DFT results

| Compound | Space group | System | Theory | Theoretical band gap [eV] | observed |
|---|---|---|---|---|---|
| La2OsIrSi4 | Amm2 | - | HSE06 | 0.00 | - |
| Ca2CrAs3 | P-1 | - | HSE06 | 0.00 | - |
| ZnBi2O6 | C2/m | - | r2SCAN | 0.00 | ZnBi2O6 (P42/mnm): band gap 1.8 eV (approximate, n-type conductor) |
| Ga2Al4P5As | P3m1 | (0001)-plane biaxial strain: -1.5% | PBEsol | 1.01 | - |
| SrMoSe4 | I41/amd | - | TASK | 1.22 | - |
| P | R-3m | - | HSE06+D3(BJ) | 3.12 | P (black phosphorus, Cmce): band gap 0.36 eV (powder, microwave conductivity) |
| LiBaBiICl5 | P1 | - | PBEsol | 3.39 | - |
| C2H7NS | Cc | - | SCAN | 4.01 | - |
| ordered TaSnS3.5Se0.5 | P3m1 | - | TM | 0.00 | - |
| Eu2H3Cl | P-3m1 | +2.4% biaxial strain in the (0001) plane | HSE06 | 1.41 | - |
| BaLu2O4 | Fd-3m | - | LAK | 3.41 | - |
| Na3Ba3Sb2Bi | P-62m | P = 3 GPa | vdW-DF3-opt2 | 0.64 | - |
| TeO2 | C2/c | - | r2SCAN+rVV10 | 2.99 | TeO2 (amorphous): optical gap 3.79 eV (UV optical absorption) |
| N | P63/mmc | +1% biaxial strain in the (0001) plane | DD-r2SCANH | 14.56 | N2 (Pa-3): optical gap 8.5 eV (film, 6 K, VUV absorption) |
| Cu3AgCd2Si2Te8 | C2 | - | PBEsol | 0.29 | - |
| scheelite-type LuVO4 | I41/a | uniaxial [110] strain of +2% | vdW-DF2 | 2.45 | unstrained LuVO4 (I41/amd): band gap 3.76 eV (optical absorption) |